First-principles data

## gamma-GaSe in R3m, +2.4% biaxial strain in the (0001) plane, other dimensions held
HSE06@PBE results
theoretical band gap: 1.2 eV
lab value: unstrained GaSe (R3m): band gap = 2.0 eV

## TiBr2, sheet
DFT-PBEsol results
electron affinity: 4.0 eV

## beta-GeTe
PET-OMAD-S (machine-learned potential) results
shear modulus (Hill average): 31.52 GPa
Young's modulus (Hill average): 78.92 GPa
energy relative to the R3m structure: 4.64 meV/atom
Poisson's ratio (Hill average): 0.252
longitudinal speed of sound in a polycrystal: 3.829 km/s
transverse speed of sound in a polycrystal: 2.206 km/s
lab value: GeTe (R3m): shear modulus = 20 GPa (resonant ultrasound spectroscopy at room temperature), Young's modulus = 50.9 GPa (resonant ultrasound spectroscopy at room temperature), Poisson's ratio = 0.27 (resonant ultrasound spectroscopy at room temperature); GeTe (rhombohedral, R3m): longitudinal speed of sound = 3.384 km/s (ceramic, 300 K, ultrasonic flaw detector), transverse speed of sound = 1.959 km/s (ceramic, 300 K, ultrasonic flaw detector)

## La1 Mn1 P1 S1 in P4/nmm
MACE-MPA-0 (machine-learned potential) results
remark: doubtful: it relaxed to a cell whose proportions differ from the given one's by over 8%
bulk modulus: 76 GPa

## Cl4 Cs1 In1 in P42/nmc
DFT-PBEsol results
theoretical band gap: 3.7 eV

## Ru2 Ta1 W1 in Pmmm, at 5 GPa
DFT-PBEsol results
longest distance from Ta to its first shell of neighbours: 2.872 Å
change in volume: -1.610 %

## Au2PbSb2 in Cmcm
DFT-r2SCAN results
density of states within about 0.2 eV of the Fermi level: 0.507 states/eV per atom

## ScGa3Al2N6 in Cm
DFT-PBE results
lattice constant a: 11.81 Å
lattice constant b: 3.234 Å
lattice constant c: 7.685 Å
density: 4.582 g/cm³
mean distance to the nearest neighbour: 1.939 Å
β of the conventional cell: 104.5 °

## As1 W1 in I41md, on the lattice of TaAs
SCAN results
density of states within about 0.2 eV of the Fermi level: 0.618 states/eV per atom
mean Fermi velocity: 4.144 10⁵ m/s

## Al2 Si2 Sr1 in P-3m1, at 1.5 GPa
RPBE results
theoretical band gap: 0.0 eV

## Rb4CoO3 in P-1
PBE+U results
formation energy: -1.3 eV/atom

## zinc blende Si0.5Ge0.5
DFT-PBEsol results
volume: 21 Å³/atom

## O9 Pb3 Sn2 Ti1 in Pm, +1.6% biaxial strain in the (001) plane, other dimensions held
MACE-MPA-0 (machine-learned potential) results
energy relative to the unstrained cell: 5.167 meV/atom
mean in-plane stress, positive in tension: 3.530 GPa

## ordered W0.5Mo0.5S2 in P-6m2, +3% biaxial strain in the (0001) plane
PBE+D3(BJ) results
theoretical band gap: 0.4 eV
lab value: unstrained W0.5Mo0.5S2 (alloy, P63/mmc): band gap = 1.4 eV (photoluminescence at ambient conditions)

## SnSSe, sheet, on the lattice of MoSSe
DFT-PBEsol results
remark: doubtful
work function: 5.4 eV

## B13 C2 in R-3m, +1.5% biaxial strain in the (10-10) plane, other dimensions held
DFT-r2SCAN results
density of states within about 0.4 eV of the Fermi level: 0.202 states/eV per atom
energy relative to the unstrained cell: 5.695 meV/atom
mean in-plane stress, positive in tension: 8.252 GPa

## ordered Hf0.5Ti0.5AsBr, two-dimensional (2D) nanosheet, +1% biaxial strain in its plane
DFT (LDA) results
theoretical smallest direct gap: 1.340 eV

## cubic perovskite ScLaO3 in Pm-3m
DFT-PBEsol results
formation energy: -3.4 eV/atom

## Br6 Cs3 Y1 in Fm-3m
MS2 results
mean electron effective mass: 0.43 m_e

## Se4 Sn1 Zr1 in P-4m2
DFT-PBE results
volume: 26 Å³/atom

## Si6 Ta2 Ti1 in C222, -3% uniaxial strain along [010]
DFT-PBEsol results
theoretical band gap: 0.0 eV

## Al3 As1 N1 P1 in P3m1
DFT-r2SCAN results
volume: 18 Å³/atom

## Cu1 In1 in P4/mmm, started as P4/mmm
DFT-PBEsol results
density of states within about 0.2 eV of the Fermi level: 0.341 states/eV per atom
mean Fermi velocity: 11.03 10⁵ m/s

## Ga1 In1 N1 Sb1 in P3m1, -1% biaxial strain in the (0001) plane
DFT (LDA) results
volume: 21 Å³/atom

## Al2 Ca1 Hf1 O6 in Imm2
DFT (LDA) results
hole mass (harmonic mean over directions): 1.138 m_e

## Ag2 B3 in P63/mmc
DFT-PBE results
remark: doubtful
density of states within about 0.2 eV of the Fermi level: 0.346 states/eV per atom

## Nb1 S3 Se2 Ta2 Te3 W1 in P3m1
DFT (LDA) results
density of states within about 0.4 eV of the Fermi level: 0.625 states/eV per atom

## Ta1 W7 in P-4m2
PET-OMat-S (machine-learned potential) results
volume: 17 Å³/atom

## ordered ZnS0.75Se0.25 in P3m1, at 4.5 GPa
HSE06@PBE results
theoretical band gap: 3.0 eV

## Pd1 Ti2 Zn1 in P4/mmm, +1% biaxial strain in the (001) plane
MACE-MPA-0 (machine-learned potential) results
lowest optical phonon at the zone centre (negative if imaginary): 113.0 cm⁻¹

## Ru3Sb in Pm-3m
DFT-PBEsol results
volume: 15 Å³/atom

## ordered InP0.8As0.2 in R3m, +3% biaxial strain in the (0001) plane
DFT-PBE results
volume: 28 Å³/atom